First-principles data

| Compound | Symmetry | observed | Functional | Remark | Result |
|---|---|---|---|---|---|
| chalcopyrite copper gallium sulfide | I4̄2d, No. 122 | a = 5.36 Å (298 K) | BLYP | - | unit-cell parameter a 5.484 Å; cell length c 10.842 Å |
| cubic KTO | - | volume = 12.69 Å³/atom (298 K, diffraction) | PBE+D3 | - | average volume per atom 12.8 Å3/atom |
| stannite CZTSe | - | - | LDA | the same as without the splitting, since it is a metal in LDA | highest vibrational frequency at Γ including longitudinal-transverse optical splitting 230 cm^-1 |
| MgGa2S4 | C2/c | volume = 20.81 Å³/atom (diffraction) | GGA-PBE | - | average volume per atom 21.8 Å3/atom |